With LAK, we obtain for Rh5La [No. 191] an electronic density of states near the Fermi level (within about 0.2 eV) of 1.032 states/eV per atom.
With PET-OMAD-S+D3(BJ) (machine-learned potential), we obtain for ZnCdTe2 [No. 156] a G_Hill of 17.81 GPa, an isotropic Young's modulus in the Voigt–Reuss–Hill (VRH) scheme of 47.64 GPa, a C11 of 71.47 GPa, a C12 of 39.98 GPa, a C13 of 30.58 GPa and a C33 of 94.91 GPa.
Calculations on Au2MnBa [No. 123] with SevenNet-0 (machine-learned potential) yield a C44 of 8.42 GPa, a Poisson's ratio νH in the Hill approximation of 0.400, an isotropic aggregate VP of 2.557 km/s, a polycrystalline transverse sound velocity of 1.043 km/s and a Debye temperature from elastic constants of 121.0 K.
Calculations on In2PAs [P-4m2] (+2% uniaxial strain along [001], other dimensions held) with HSE06 yield a theoretical minimum direct band gap of 0.558 eV.
Calculations on Ta2NiO6 [No. 2] ((001) biaxial strain, ε = +2%) with r2SCAN (remark: doubtful: the k-points may have missed a band edge, or a crossing of bands) yield an electron band mass of 3.50 m_e.
With PBE+U, we obtain for orthorhombic CrDyO3 a volume per atom of 11.4 Å³ per atom. When it is measured, the volume is 10.97 Å³/atom (diffraction).
With r2SCAN, we obtain for GaBiFeO4 [No. 74] a magnetization M of 0.00 μB per atom.
With Stillinger-Weber (force field), we obtain for Zn2CdSe3 [No. 156] (ordered P3m1 structure with 17% unlike-atom pairs) a configurational energy relative to the ordered P3m1 structure containing 33% unlike pairs of 0.001 meV/atom.
Calculations on an isolated sheet of MoO3 with vdW-DF yield a conduction band minimum below the vacuum level of 6.59 eV.
Calculations on TaSi3C4 [No. 8] ((100) biaxial strain, ε = +1.5%) with PET-OMat-S (machine-learned potential) yield a strain energy of 5.745 meV/atom and a half-trace of the in-plane stress tensor (compression negative) of 5.610 GPa.
Calculations on GaIn2As3 [No. 156] with PBE yield a G_Hill of 27.49 GPa, an isotropic Young's modulus in the Voigt–Reuss–Hill (VRH) scheme of 69.97 GPa, a C11 of 91.15 GPa, a C12 of 33.12 GPa, a C13 of 27.75 GPa and a C33 of 102.6 GPa.
With MACE-MPA-0 (machine-learned potential), we obtain for perovskite MgGeO3 [No. 62] a volume per atom of 9.5 Å³ per atom. In experiments on MgGeO3 (C2/c), the volume is 10.88 Å³/atom (293 K, diffraction).